Simulation summary

We ran r²SCAN on TiAl12 [Cmmm] and found that its net magnetic moment μ is 0.00 Bohr magnetons per atom.
We ran r2SCAN+rVV10 on BaIn2Se4 [Pnma] and found that its net magnetic moment μ is 0.00 Bohr magnetons per atom.
When GdNi4Si [Cmmm] is calculated with PBEsol (remark: the magnetic order is undecided), the net magnetic moment μ is 0.00 Bohr magnetons per atom. Measurements on it find a saturation moment per atom of 1.2 μB (powder, 5 K, magnetisation in 50 kOe).
When RbScHf3N5 [R3m] is calculated with r²SCAN, the net magnetic moment μ is 0.00 Bohr magnetons per atom.